Simulation summary

Q: What does r²SCAN+rVV10 give for As1 Br1 Sn1 (P3̄m1)?
A: The computed Kane energy of the transition across the least direct gap is 10.09 eV and the computed height of the onset of absorption above the band gap is 0.03 eV.

Task: estimate the r2SCAN result for Al2 Ca1 O8 Si2 (P4̄).
Answer: formation energy -3.17 eV per atom
In experiments on Al2 Ca1 O8 Si2 (anorthite, P-1), the formation enthalpy is -4234 kJ/mol (298.15 K).

Task: estimate the HSE06 result for defect chalcopyrite CdAl₂S₄ (I4̄).
Answer: volume 23.1 Å³ per atom
As measured, it has a volume of 22.82 Å³/atom (diffraction).

Q: What does PBEsol give for Zr7Zn (Fmm2)?
A: The density is 6.88 g/cm³ and the states at Fermi level is 1.05 per eV per atom.

Task: estimate the PBEsol result for H2 Pd1 Zr2 (I4/mmm).
Answer: logarithmic mean energy of the phonons that couple 12.6 meV, London penetration depth without defects 51 nm, coherence length without defects 173 nm, spread of the superconducting gap over the Fermi surface 47 % and product of λ and the phonons' mean square energy 902 meV²

Task: estimate the PBEsol, fully quasi-harmonic result for Al1 B2 Ti2 (Cmmm).
Answer: mean linear thermal expansion at 300 K in the full quasi-harmonic approximation by PBEsol 7.6 10⁻⁶/K

Task: estimate the r²SCAN+rVV10 result for CsSrBr3 (Pnma).
Answer: volume 39.8 Å³ per atom

Task: estimate the r²SCAN+rVV10, from the optical spectrum result for PtTe (P63/mmc).
Answer: plasma energy of the free electrons 7.10 eV